tetragonal Zr2TiC3 (#139)
functional: DFT (LDA)
average volume per atom: 11.6 Å³ per atom

Sn3Mg3Se5Te (P3m1)
functional: MACE-MPA-0 (machine-learned potential)
average volume per atom: 33.3 Å³ per atom

orthorhombic PbO2 (#62)
functional: DFT (r2SCAN)
average volume per atom: 13.3 Å³ per atom
measured: PbO2 (P42/mnm): volume = 13.87 Å³/atom (diffraction)

orthorhombic BiPO4 (#63), under an applied pressure of 4 GPa
functional: PET-OMAD-S (machine-learned potential)
average volume per atom: 12.8 Å³ per atom
measured: BiPO4 (P21/m) at ambient pressure: volume = 13.44 Å³/atom (diffraction)

trigonal HfTi2Te6 (#162)
functional: HSE06+D3(BJ)
average volume per atom: 25.8 Å³ per atom

rhombohedral InGa4Sb5 (#160), +2.4% isotropic strain within the (0001) plane
functional: CHGNet 0.3.0 (machine-learned potential)
average volume per atom: 31.7 Å³ per atom

FrRb3I4 (Cmmm)
functional: DFT (PBEsol)
average volume per atom: 51.2 Å³ per atom

antiperovskite Sr3SnO (#221)
functional: SevenNet-0 (machine-learned potential)
average volume per atom: 27.7 Å³ per atom

orthorhombic LiO2Cl (#63), under an applied pressure of 1 GPa
functional: DFT (LDA)
average volume per atom: 12.0 Å³ per atom
measured: LiO2Cl (P42/ncm) at ambient pressure: volume = 14.35 Å³/atom (293 K, diffraction)

tetragonal TiPt6Pd (#123), -1% isotropic strain within the (001) plane
functional: EAM (force field)
average volume per atom: 15.1 Å³ per atom

B2NP (P3m1), +1% biaxial strain in the (10-10) plane
functional: PET-OMAD-S (machine-learned potential)
average volume per atom: 8.8 Å³ per atom

trigonal SrTa2O6 (#162)
functional: DFT (PBEsol)
average volume per atom: 14.3 Å³ per atom
measured: SrTa2O6 (Pnma): volume = 13.12 Å³/atom (diffraction)

orthorhombic SiS2 (Ibam)
functional: rVV10
average volume per atom: 24.4 Å³ per atom
measured: volume = 24.96 Å³/atom (diffraction)

trigonal ScHfN (#156)
functional: hybrid DFT (HSE06)
average volume per atom: 15.8 Å³ per atom

tetragonal WNi2Al3 (#123)
functional: OFR2
average volume per atom: 12.8 Å³ per atom

tetragonal PdPtNi2GeSi (#99)
functional: optPBE-vdW
average volume per atom: 13.6 Å³ per atom

tetragonal CuAlSiSe4 (#82)
functional: DFT (r2SCAN)
average volume per atom: 23.3 Å³ per atom

trigonal AlPSiS (#156)
functional: PET-MAD-S 1.6+D3(BJ) (machine-learned potential)
average volume per atom: 21.0 Å³ per atom

gamma-TiCu
functional: r²SCAN-L
average volume per atom: 14.3 Å³ per atom
measured: volume = 14.22 Å³/atom (diffraction)

tetragonal Ru2CuAl3 (#123)
functional: hybrid DFT (HSE06)
average volume per atom: 13.2 Å³ per atom

rhombohedral InB3N3P (#160)
functional: GFN1-xTB (tight binding)
average volume per atom: 10.1 Å³ per atom

MgGa2SiSb4 (I-42m)
functional: DFT (r2SCAN)
average volume per atom: 29.6 Å³ per atom

rhombohedral BaHfP2 (#166)
functional: DFT (PBEsol)
average volume per atom: 23.5 Å³ per atom

cubic Ba2IrZnO6 (#225), -2% isotropic strain within the (001) plane
functional: PET-OMat-S (machine-learned potential)
remark: not the ground state
average volume per atom: 13.6 Å³ per atom

triclinic InSb2Te (#2), -0.5% isotropic strain within the (010) plane
functional: DFT (PBEsol)
average volume per atom: 29.2 Å³ per atom

monoclinic Ti4Co7Ni (#10), under an applied pressure of 5 GPa
functional: CHGNet 0.3.0 (machine-learned potential)
average volume per atom: 11.9 Å³ per atom

monoclinic La8Se11S (#6)
functional: DFT (r2SCAN)
average volume per atom: 28.1 Å³ per atom

trigonal LaNi2As2 (#164)
functional: DFT (r2SCAN)
average volume per atom: 18.9 Å³ per atom

orthorhombic LaYO3 (Pnma), at 3 GPa
functional: DFT (PBEsol)
average volume per atom: 14.7 Å³ per atom

AgAl4 (R-3m)
functional: DFT (r2SCAN)
average volume per atom: 16.2 Å³ per atom

orthorhombic PtIr (#59)
functional: DFT (LDA)
average volume per atom: 14.2 Å³ per atom

trigonal HfFe5S6 (#162)
functional: DFT (r2SCAN)
remark: not the ground state
average volume per atom: 14.1 Å³ per atom